crystal & space group & measured & theory & cell volume per atom [A^3/atom] \\
\hline
TaNb3C4 (tantalum niobium carbide) & Pm-3m, cubic & - & DFT (r2SCAN) & 11.4 \\
Mg6PtAg2 intermetallic & P-3m1, trigonal & - & SevenNet-l3i5 (machine-learned potential) & 19.2 \\
Cu3InSe4 & I-42m & - & DFT (r2SCAN) & 22.2 \\
CaCdOS & Pmm2, orthorhombic & - & hybrid DFT (HSE06) & 18.4 \\
MgFeF4 & C2/c & - & DFT (r2SCAN) & 11.1 \\
As4HfNbTi4Zr2 & Amm2, orthorhombic & - & OFR2 & 17.0 \\
Mg2AuAg intermetallic & Fm-3m, cubic & - & SevenNet-l3i5 (machine-learned potential) & 18.2 \\
Al2CuISe3 & Cm, monoclinic & - & r2SCAN+D3(BJ)-ATM & 25.0 \\
Ca3Hg2AsP3 & Cm & - & DFT (r2SCAN) & 22.7 \\
FeMoCo16 intermetallic & C2/m, monoclinic & - & EAM (force field) & 11.4 \\
Sc2InS (scandium indium sulfide) & R-3m, rhombohedral & - & DFT (PBEsol) & 20.2 \\
AlB2-type B2Cr & - & volume = 7.82 Å³/atom (diffraction) & DFT (PBEsol) & 7.4 \\
Sr2RhAuC (strontium rhodium gold carbide) & P4/mmm, tetragonal & - & hybrid DFT (HSE06) & 23.2 \\
Sn2Ge3SiC2 & Pm & - & PET-OMat-S (machine-learned potential) & 20.4 \\
Ni5Ge (nickel germanide) & C2/m, monoclinic & - & PET-OMat-S (machine-learned potential) & 11.1 \\
Sc2ZrN3 (scandium zirconium nitride) & Immm, orthorhombic & - & SevenNet-l3i5 (machine-learned potential) & 11.8 \\
SiGe3 & I-42d & - & GFN1-xTB (tight binding) & 23.7 \\
MnP-type TeZr & - & volume = 24.20 Å³/atom (293 K, diffraction) & hybrid DFT (HSE06) & 24.2 \\
Pd9Sn2Pb intermetallic & P-3m1, trigonal & - & SCAN+rVV10 & 16.0 \\
Pb2S2SeSn & P-3m1, trigonal & - & DFT (PBEsol) & 25.9 \\
Rb2LiMnH6 & P-3m1 & - & MACE-MPA-0 (machine-learned potential) & 14.1 \\
NaCu4Se3S & P3m1 & - & PET-OMat-S (machine-learned potential) & 19.1 \\
CaTiF6 (calcium titanium fluoride) & R-3m, rhombohedral & - & PET-MAD-S 1.6 (machine-learned potential) & 12.0 \\
NbCo2Te3 & P21/m & - & rVV10 & 23.5 \\